formula; space group; system; functional; remark; result; lab value
RuCuAl2; P4/mmm; -; r²SCAN; -; "electronic density of states near the Fermi level (within about 0.2 eV) 0.357 states/eV per atom; mean Fermi speed 6.654 10⁵ m/s"; -
monoclinic GeSi5N8; Pm, no. 6; uniaxial strain ε = -1.5% along [010]; GGA-PBE; -; "cell length a 7.744 Å; length of lattice vector b 2.911 Å; c 7.768 Å; density 3.553 g cm⁻³; mean distance to the closest neighbouring atom 1.746 Å; minimum first-shell distance around Si 1.724 Å"; -
trigonal W2Mo2S7Se; P3m1, no. 156; -; HSE06@PBE; -; calculated bandgap energy 1.18 eV; -
Cr2Se3; R-3; -; HSE; -; maximum atom-resolved spin moment 3.055 μ_B; ordered moment = 2.6 μB (for Cr, 6.5 K, quoted from the magnetic structure study of Adachi et al.)
trigonal TiWC; P3m1, no. 156; -; MACE-MPA-0 (machine-learned potential); -; lowest ω_opt(Γ) (< 0 if imaginary) 159.9 cm⁻¹; -
trigonal MgZnO2; P3m1, no. 156; -; rigid-ion Morse (force field); -; volume per atom 11.8 Å3/atom; -
hexagonal WMoSe4; P-6m2, no. 187; +1.5% isotropic strain within the (0001) plane; PET-OMat-S+D3(BJ) (machine-learned potential); -; lowest ω_opt(Γ) (< 0 if imaginary) 23.69 cm⁻¹; -
monoclinic Ge2SSe3; C2, no. 5; -; HSE06@PBE; -; calculated bandgap energy 2.60 eV; -
cubic CoPtAgAl; F-43m, no. 216; with the lattice vectors of RuPtAgAl; GGA-PBEsol; -; lowest ω_opt(Γ) (< 0 if imaginary) 119.2 cm⁻¹; -
trigonal InGaNSb; P3m1, no. 156; -0.5% isotropic strain within the (0001) plane; r²SCAN; -; calculated bandgap energy 0.00 eV; -
HfTiO4; Cm; -; PW91; -; calculated minimum direct energy gap 3.251 eV; -
CrTaSe4; -; sheet, +1.6% uniaxial strain along a shortest lattice vector; HSEsol; doubtful: this k-mesh is coarse for a metal; electron work function 5.52 eV; -
tetragonal Mn3Fe3Sn2N2; P-4m2, no. 115; -; PET-OMat-S (machine-learned potential); -; lowest ω_opt(Γ) (< 0 if imaginary) 78.92 cm⁻¹; -
tetragonal RbLaHf2O6; P4/mmm, no. 123; -; SevenNet-l3i5 (machine-learned potential); -; B0 164 GPa; -
HfSeTe; -; 2D sheet; LDA (VWN); -; electronic density of states near the Fermi level (within about 0.2 eV) 0.195 states/eV per atom; -
trigonal VSe2; P-3m1, no. 164; sheared by +2.25% between the [11-20] and [1-100] axes; PBE+D3(BJ); -; "electronic density of states near the Fermi level (within about 0.4 eV) 0.630 states/eV per atom; maximum atom-resolved spin moment 0.492 μ_B; shear component of the stress tensor 1.297 GPa"; -